DFT results

Formula; Space group; Case; Theory; Calculated band gap [eV]; expt.
matlockite-type BaFCl; P4/nmm, No. 129; at p = 6 GPa; HSE06@PBE; 6.61; -
LaYO3; P3m1; -; SCAN; 4.47; -
Ag; Fm-3m, No. 225; under biaxial strain of -3% in the (001) plane; PBEsol; 0.00; unstrained Ag (Fm-3m): band gap 0 eV (a metal, no gap)
Sn; P6_3/mmc, No. 194; -; r2SCAN+D3(BJ); 0.00; Sn (α): band gap 0.0 eV (0 K, direct)
Ga2AlN3; P-3m1, No. 164; fixed Sc2AlN3 cell; PBE+rVV10L; 0.65; Ga2AlN3 (alloy, P63mc): band gap 4.09 eV (film, photoluminescence peak)
half-Heusler HfNiSn; -; -; HSE06; 0.50; band gap 0.22 eV (half-Heusler, approximate, undoped)
IrAsSe; P2_13, No. 198; -; PBEsol; 1.22; -
alpha-GeTe; R3m; -1% biaxial strain in the (0001) plane; revPBE; 0.44; unstrained GeTe (R3m): optical gap 0.5 eV
sphalerite ZnTe; -; at p = 0.5 GPa; GW (G0W0 from PBEsol); 2.29; ZnTe (F-43m) at ambient pressure: band gap 2.26 eV
InB2N3; P3m1; -; HSE06@PBE; 1.64; -
zinc-blende InP; -; +1.5% strain applied along the [001] axis; PBE; 0.38; unstrained InP (sphalerite, F-43m): band gap 1.3 eV
Sc2GaN3; I4/mmm, No. 139; -; r²SCAN; 0.85; -